1. CsCl-type RbI (Pm-3m), barium replacing rubidium, on 1 of 16 sublattice sites: PBEsol lattice parameter a 4.347 Å, average distance from the dopant site to its 8 nearest neighbors 3.640 Å, ΔV_atom/V_atom -0.339 %
2. perovskite KMgF3, copper replacing magnesium, with 25% copper: r2SCAN lattice parameter a 3.985 Å, average distance from the dopant site to its 6 nearest neighbors 2.017 Å, ΔV_atom/V_atom 1.087 %
3. WC-type NbN, tantalum replacing niobium, with 25% tantalum: PBE lattice parameter a 2.958 Å, unit-cell edge length c 2.886 Å, average distance from the dopant site to its 6 nearest neighbors 2.229 Å, ΔV_atom/V_atom 0.055 %
4. AlB2-type MgB2 (P6/mmm): LDA lattice parameter a 3.039 Å, unit-cell edge length c 3.463 Å; vs lab value: a = 3.086, c = 3.524 Å (hexagonal AlB2-type, ceramic, X-ray diffraction)
5. GaAl5P6 (Pm): PBEsol lattice parameter a 6.697 Å, cell parameter along the b axis 3.866 Å, unit-cell edge length c 9.462 Å
6. CsCaCl3 (Cmmm), Y substituting for Ca, under -1.5% of biaxial strain in the (110) plane (on the ordered crystal's own axes), 25% Y: PBE lattice parameter a 7.613 Å, cell parameter along the b axis 7.833 Å, unit-cell edge length c 5.383 Å, average distance from the dopant site to its 6 nearest neighbors 2.708 Å, ΔV_atom/V_atom 0.183 %
7. TiSiC2 (R3m), boron replacing carbon (next to 1 Si and 3 Ti), on 1 of 14 sublattice sites: r2SCAN lattice parameter a 3.186 Å, unit-cell edge length c 16.19 Å, average distance from the dopant site to its 4 nearest neighbors 2.075 Å, ΔV_atom/V_atom 1.111 %
8. ordered Sn0.125Si0.875C (F-43m): r2SCAN lattice parameter a 8.893 Å
9. LiH (Fm-3m), manganese replacing lithium, on 1 of 27 sublattice sites: PBE lattice parameter a 4.003 Å, average distance from the dopant site to its 6 nearest neighbors 1.747 Å, ΔV_atom/V_atom -1.617 %
10. MnNiP (P-62m): PBEsol lattice parameter a 5.782 Å, unit-cell edge length c 3.403 Å
11. Mn5Fe3 (I4/mmm): PBEsol (remark: doubtful) lattice parameter a 4.857 Å, unit-cell edge length c 6.883 Å
12. TiSn3Se8 (C2/m), antimony replacing selenium (site 3 of 4), with 12.5% antimony: PBE+D3(BJ) lattice parameter a 23.36 Å, cell parameter along the b axis 3.786 Å, unit-cell edge length c 7.170 Å, average distance from the dopant site to its 3 nearest neighbors 2.795 Å, ΔV_atom/V_atom 3.691 %
13. Ir, slab cut parallel to the (001) plane, film thickness ~10 Å: PBEsol lattice parameter a 2.708 Å, mean nearest-neighbour (NN) spacing 2.650 Å, z_max − z_min of the atomic positions 7.505 Å
14. LiRuGa4 (P4/mmm), silver replacing lithium, on 1 of 4 sublattice sites: PBE lattice parameter a 4.424 Å, unit-cell edge length c 5.485 Å, average distance from the dopant site to its 10 nearest neighbors 2.700 Å, ΔV_atom/V_atom 2.307 %
15. TiVO4 (P-421m): PBE lattice parameter a 4.613 Å, unit-cell edge length c 5.835 Å, density 4.354 g cm⁻³, mean nearest-neighbour (NN) spacing 1.903 Å, separation of the closest pair of atoms 1.881 Å
16. Sb2S3 (C2/m): PBE+D3(BJ) lattice parameter a 14.04 Å, cell parameter along the b axis 3.799 Å, unit-cell edge length c 9.008 Å, density 4.718 g cm⁻³, mean nearest-neighbour (NN) spacing 2.513 Å, β angle of the conventional unit cell 95.64 deg; vs lab value: Sb2S3 (black, Pnma): density = 4.6 g/cm³ (298 K)
17. tetragonal WSi2 (I4/mmm), nickel replacing silicon, biaxial ε_∥ = -3.6% on (001), 25% Ni: PBEsol lattice parameter a 3.089 Å, unit-cell edge length c 8.167 Å, average distance from the dopant site to its 10 nearest neighbors 2.602 Å, ΔV_atom/V_atom 2.838 %
18. ordered W0.5Mo0.5S1.25Se0.75 (P3m1), arsenic replacing selenium (site 2 of 3), on 1 of 9 sublattice sites: r²SCAN+D3(BJ) lattice parameter a 3.222 Å, unit-cell edge length c 25.01 Å, average distance from the dopant site to its 3 nearest neighbors 2.519 Å, ΔV_atom/V_atom -0.592 %
19. ordered W0.5Mo0.5S2 (P-6m2), phosphorus replacing sulfur (next to 3 Mo), with 25% phosphorus: PBE+D3(BJ) lattice parameter a 3.141 Å, unit-cell edge length c 11.91 Å, average distance from the dopant site to its 3 nearest neighbors 2.438 Å, ΔV_atom/V_atom -2.088 %
20. PdNi2 (P-3m1): PBE lattice parameter a 2.641 Å, unit-cell edge length c 6.261 Å, density 9.824 g cm⁻³, mean nearest-neighbour (NN) spacing 2.513 Å, separation of the closest pair of atoms 2.449 Å
21. ordered Mg0.375Zn0.625O (P3m1): PBEsol lattice parameter a 3.259 Å, unit-cell edge length c 20.63 Å
22. ordered Sn0.125Ge0.25Si0.625 (R3m), gallium replacing tin, on 1 of 4 sublattice sites: PBE lattice parameter a 3.990 Å, ΔV_atom/V_atom -1.533 %
23. Ta2O5 (Pmmn): PBE lattice parameter a 3.864 Å, cell parameter along the b axis 13.11 Å, unit-cell edge length c 3.909 Å, density 7.414 g cm⁻³, mean nearest-neighbour (NN) spacing 1.912 Å, separation of the closest pair of atoms 1.866 Å; vs lab value: Ta2O5 (phase not stated): density = 8.02 g/cm³
24. Ag2ZnSiO4 (Pc), gallium replacing silicon, on 1 of 4 sublattice sites: r2SCAN lattice parameter a 5.428 Å, cell parameter along the b axis 5.528 Å, unit-cell edge length c 8.746 Å, average distance from the dopant site to its 4 nearest neighbors 1.849 Å, ΔV_atom/V_atom 0.827 %